formula; symmetry; system; experiment; theory; remark; result
InGa3AsSb3; #6; Te incorporated on the Sb sublattice (site 2 of 3), 1-in-12 replacement; -; LDA; -; calculated occupied-unoccupied gap 0.000 eV
Ni4Ga3Ge; #146; neutral Ga on the Ni site (next to 6 Ga, 1 Ge and 6 Ni), 32-atom simulation cell; -; SOGGA; -; DOS near EF (about ±0.4 eV) 0.339 states/eV per atom
skippenite (Bi2Se2Te); -; Ru incorporated on the Bi sublattice, 1-in-14 replacement; -; HSE06; doubtful: it includes the strain energy of another functional's geometry; ΔE_sub 0.88 eV
TiIrCo4; #216; -; -; MACE-MPA-0 (machine-learned potential); -; bulk modulus B 209 GPa
V5Au; Cmmm; (100) surface, 4.4 Å film; -; WC; -; work function φ 4.23 eV
TaPt; #51; (001) surface, slab thickness = 5.0 Å; -; HSE06; -; DOS near EF (about ±0.2 eV) 0.655 states/eV per atom
RaPbTeO6; #149; (11-20) surface, slab thickness = 5.5 Å; -; GAM; -; conduction band minimum below the vacuum level 5.00 eV
PdNb2S4Se2; #12; Al incorporated on the Pd sublattice, 1-in-5 replacement; -; rev-vdW-DF2; doubtful: it includes the strain energy of another functional's geometry; ΔE_sub -0.76 eV
potassium trifluorostannate(II); #148; -; -; HISS; -; calculated energy gap 5.35 eV
SnSi3C2Ge2; #6; neutral Si vacancy (site 3 of 6), 32-atom simulation cell; -; PBEsol; -; DOS near EF (about ±0.4 eV) 0.197 states/eV per atom
V2PdAgS4; #164; (11-20) surface, slab thickness = 6.2 Å; -; r2SCAN; -; work function φ 4.75 eV
vanadium dioxide(R); -; -; volume 9.77 Å³/atom (diffraction); MACE-MPA-0 (machine-learned potential); -; atomic volume 10.3 Å³/atom
Mg4In3Ga2; -; (110) slab, thickness t ≈ 8 Å (ordered-cell indices), Cd substitution at the outermost In sites; -; MS1; -; work function φ 3.71 eV
Hf3TaS2TeSe5; Pm; -; -; LDA; -; DOS near EF (about ±0.4 eV) 0.345 states/eV per atom
Ag12Zn3Ga; #123; neutral Ag vacancy (site 3 of 5), 32-atom simulation cell; -; r2SCAN; -; "mean radial displacement of the defect's first coordination shell (positive outward) -0.057 angstrom; maximum displacement of a host atom from its unrelaxed position 0.099 angstrom"
Ir3Rh2; #139; (110) surface, slab thickness = 7.6 Å; -; OFR2; -; work function φ 5.39 eV
Zr10Mo10B2C13; #1; intermediate pair; -; r2SCAN; -; DOS near EF (about ±0.4 eV) 0.435 states/eV per atom
Ru3Rh2CoAl6; #71; -; -; r2SCAN; -; "unit cell dimension a 4.176 angstrom; lattice parameter b 5.917 angstrom; unit cell dimension c 12.53 angstrom; volumetric mass density 7.827 g/cm^3; average distance from each atom to its closest neighbor 2.535 angstrom; smallest interatomic separation 2.523 angstrom"
Ba2Ca2PBiO; #107; neutral Ca interstitial, 35-atom simulation cell; -; r2SCAN; -; maximum displacement of a host atom from its unrelaxed position 0.554 angstrom
KCuS; P63/mmc; Ba substituting for K, 1 in 8; -; LDA; doubtful: it includes the strain energy of another functional's geometry; ΔE_sub -0.20 eV
Ta5MoIr6; Pm; -; -; r2SCAN; -; atomic volume 15.7 Å³/atom
Ti3VCN3; #160; (11-20) surface, slab thickness = 4.4 Å; -; HSEsol; -; work function φ 3.49 eV
YFeF6; #12; -; -; PBEsol; -; net magnetic moment μ 0.62 μB/atom
magnesium sesquicarbide; #12; (100) surface, slab thickness = 4.7 Å; -; PBEsol; -; surface energy σ 1.43 J/m2